Calculated properties

## Mn3As2O8 (space group P-1)
DFT (PBEsol) results
remark: not the ground state
volume: 13 Å³/atom
experimental value: Mn3As2O8 (P21/c): volume = 13.09 Å³/atom (296 K, diffraction)

## Y5CoHg4 (space group P4/mmm), at 0.5 GPa
HSE06 hybrid DFT results
volume: 24 Å³/atom